DFT results

compound & space group & system & method & remark & result & measured \\
\hline
Ga1 Hf2 Mn3 & R$\bar{3}$m & under biaxial strain of +0.5% in the (0001) plane & LDA & - & density of states within about 0.2 eV of the Fermi level 1.025 states/eV per atom; energy relative to the unstrained cell 0.730 meV/atom; mean in-plane stress, positive in tension 1.911 GPa & - \\
O12 Sc6 Ta1 & R$\bar{3}$ & - & HSE03 & doubtful: the average over energy may be far from the value at the Fermi level itself, and can even change the other way & density of states within about 0.4 eV of the Fermi level 0.494 states/eV per atom & - \\
SiGe9 & R3m & - & HSE06 & - & calculated band gap 0.85 eV & - \\
H2 I1 Na1 & P2$_{1}$/m & - & HSE06+D3 & - & lowest optical phonon at the zone centre (negative if imaginary) -90.19 cm⁻¹ & - \\
Au4 Se1 Te1 & P4mm & - & r2SCAN+rVV10 & doubtful: it includes the strain energy of another functional's geometry & formation energy 0.02 eV per atom & - \\
As3 Ga7 N2 P2 & R3m & under biaxial strain of +1.5% in the (0001) plane & r²SCAN & - & strain normal to the (0001) plane -0.673 % & - \\
Cu1 Mg1 P1 & F$\bar{4}$3m & - & RPA@r2SCAN & - & formation energy -0.48 eV per atom & - \\
Mg1 O3 Si1 & C2/m & - & PET-OMAD-S+D3(BJ) (machine-learned potential) & - & volume 9.8 Å³ per atom & Mg1 O3 Si1 (Pbca): volume 10.41 Å³/atom (diffraction) \\
Cu1 Ru3 Ti4 & Pmmm & - & PET-OMat-S (machine-learned potential) & - & volume 14.6 Å³ per atom & - \\
Mn1 Ta2 & I4/mcm & - & PBEsol & - & magnetic moment 0.07 μB per atom & - \\
Ca1 Mg1 Se2 & R3m & - & HSE06 & - & electron effective mass 0.70 electron masses & - \\
C1 Si5 & P3m1 & P = 6 GPa & MACE-MPA-0 (machine-learned potential) & - & volume 15.9 Å³ per atom & - \\
Br6 Rb3 Y1 & R$\bar{3}$ & - & r²SCAN & - & lowest optical phonon at the zone centre (negative if imaginary) 34.65 cm⁻¹; mean electronic relative permittivity 2.575; long-wavelength refractive index (mean over directions) 1.605; birefringence (extraordinary less ordinary index) 0.012 & - \\
La1 N2 Zr1 & R$\bar{3}$m & at the lattice parameters of YZrN$_{2}$ & r²SCAN & - & phonon-limited resistivity at 300 K 13.7 μΩ cm & - \\
Mg1 N1 O1 Sc1 & Pmma & - & MACE-MPA-0 (machine-learned potential) & - & shear modulus (Hill average) 57.53 GPa; Young's modulus (Hill average) 149.8 GPa; Poisson's ratio (Hill average) 0.302; longitudinal speed of sound in a polycrystal 7.855 km/s; transverse speed of sound in a polycrystal 4.183 km/s; elastic Debye temperature 599.0 K & - \\
N4 Sn2 Zr1 & R3m & - & r²SCAN & - & hole mass (harmonic mean over directions) 1.225 m_e & - \\